* rhombohedral BiAs3 (R-3m), (0001)-oriented surface, 3.7 Å film: GGA-PBEsol ⟨dNN⟩ 2.612 Å, geometric slab thickness excluding atomic radii 1.490 Å, separation of the closest pair of atoms 2.531 Å
* HfS3 (P21/m), Bi substituting for S (site 3 of 3), 1 in 24: DD-RSH-CAM (remark: doubtful) computed max. energy gap near EF 0.781 eV; vs lab value: undoped HfS3 (monoclinic P2_1/m, P21/m): band gap = 2.45 eV (single crystal, UV-VIS absorption)
* monoclinic Hf2Zr3TiN6 (C2/m), tantalum atom occupying a hafnium lattice site, 1 in 6: PET-OMat-S (machine-learned potential) energy of substitution 1.7 eV
* tetragonal Rh2Pt (I4/mmm): MACE-MPA-0 (machine-learned potential) min. optical phonon freq. at Γ (imag. as negative) 117.8 cm^-1